Computed values

Compound & Space group & System & Functional & Calculated energy band gap [eV] & measured \\
\hline
Rh4Pt5 & - & (110) film, about 12 Å thick ({100} on the underlying cubic axes) & HSE06 & 0.00 & - \\
LaAgSb2 (lanthanum silver antimonide) & #129 & - & PBEsol & 0.00 & band gap 0 eV (a metal, no gap) \\
VPtSe4 (vanadium platinum selenide) & #12 & - & rVV10 & 0.00 & - \\
intermetallic Sc2HfRu3 & #123 & (101) face, 9.1 Å thin film & HSE12 & 0.00 & - \\
intermetallic NiCuAl4 & #164 & - & PBEsol & 0.00 & - \\
SrCa7N4H4 & R3m & - & DSH & 2.95 & - \\
Hf2Zr3C5 (hafnium zirconium carbide) & #12 & - & HISS & 0.00 & - \\
plutonium & #70 & - & r²SCAN+SOC & 0.00 & band gap 0 eV (γ, orthorhombic, metallic, no gap) \\
B1 N1 Zr2 & #63 & (100) face, 8.3 Å thin film & HISS & 0.00 & - \\
CeNiSb2 & P4/nmm & - & HSE06 & 0.00 & - \\
intermetallic LaIr & #194 & (10-10) face, 11.5 Å thin film & r²SCAN+SOC & 0.00 & - \\
As1 Sb1 Y2 & #194 & - & vdW-DF-cx & 0.00 & - \\
C2 S1 Si1 Ti4 & #187 & (11-20) face, 6.2 Å thin film & r²SCAN+D3(BJ)-ATM & 0.00 & - \\
Ba2Sn3O8 (barium tin oxide) & #12 & (110) face, 11.4 Å thin film & LDA & 2.01 & - \\
BaPt2Ga2 & P4/nmm & - & LDA & 0.00 & - \\
Rb2CuTaS4 (rubidium copper tantalum sulfide) & #70 & - & HSE12s+SOC & 3.45 & - \\
PdAuSb2 (palladium gold antimonide) & - & (10-10) slab, t ≈ 15 Å, outermost Sb atoms replaced with Bi & TASK & 0.00 & - \\
intermetallic Rh2Pt7 & #162 & (10-10) face, 8.2 Å thin film & r2SCAN & 0.00 & - \\
ScInS3 (scandium indium sulfide) & #36 & nanosheet, thickness of 2 layers & HISS & 3.49 & - \\
intermetallic SrLa4Pt4 & - & (100) slab, ~10 Å thick, indexed on the ordered crystal's axes, outermost La replaced by Sc & HISS & 0.00 & - \\
intermetallic Fe4ZnGa & #12 & - & HSE06 & 0.00 & - \\
CoPtSe4 (cobalt platinum selenide) & #12 & nanosheet, thickness of 2 layers & r²SCAN+rVV10 & 0.00 & - \\
TiWCr2N2 (titanium tungsten chromium nitride) & #99 & - & HSE06 & 0.00 & - \\
Ag2 Cd1 Si1 Te4 & #42 & - & HSE06 & 1.12 & - \\